| crystal | space group | system | functional | remark | result | measured |
|---|---|---|---|---|---|---|
| BiIn<sub>2</sub>Ag<sub>2</sub> | Cm | at the lattice parameters of Ag<sub>2</sub>In<sub>2</sub>Sn | DFT (LDA) | - | calculated band gap 0.0 eV | - |
| AlIn<sub>2</sub>AsSb<sub>2</sub> | Pm | - | DFT (r2SCAN) | - | volume 31 Å³ per atom | - |
| PbRuSrBaO<sub>6</sub> | I-4 | - | DFT-PBE | - | net moment 0.2 μB per atom | - |
| TiHfBr<sub>5</sub>Cl<sub>3</sub> | P1 | - | PBE+D3(BJ) | doubtful | hole mass (harmonic mean over directions) 1.554 m_e | - |
| cubic perovskite SnPbO<sub>3</sub> | - | - | optB88-vdW | - | shear modulus (Hill average) 85.69 GPa; Young's modulus (Hill average) 217.5 GPa; elastic constant C11 285.2 GPa; elastic constant C12 93.13 GPa; elastic constant C44 79.43 GPa | - |
| CdZnGeSiO<sub>6</sub> | R3 | - | DFT-PBEsol | - | energy of formation -1.9 eV per atom | - |
| Zr<sub>2</sub>BiKO<sub>6</sub> | Pmm2 | under uniaxial strain of +3.6% in the [010] direction | PBE0@PBE | - | calculated smallest direct gap 5.370 eV | - |
| GaAlSc<sub>2</sub>O<sub>6</sub> | Cm | biaxial ε<sub>∥</sub> = -1.2%, (010) plane | PET-OMat-S (machine-learned potential) | - | volume 11 Å³ per atom | - |
| ordered Ge<sub>0.5</sub>Si<sub>4.5</sub>C | Pm | under uniaxial strain of +1% in the [100] direction | PBE+D3 | - | calculated band gap 0.0 eV | - |
| wurtzite CdS | P63mc | - | PET-OMat-S (machine-learned potential) | - | volume 26 Å³ per atom | volume = 25.12 Å³/atom (diffraction) |
| Pt3Fe | Cmmm | +1.5% biaxial strain in the (001) plane | LDA (VWN) | - | net moment 1.0 μB per atom | unstrained Fe0.25Pt0.75 (alloy, Fm-3m): saturation moment per atom = 0.94 μB (4.2 K, magnetization) |
| In<sub>2</sub>Pd<sub>2</sub>AuNi | P3m1 | - | WC | - | energy of formation -0.3 eV per atom | - |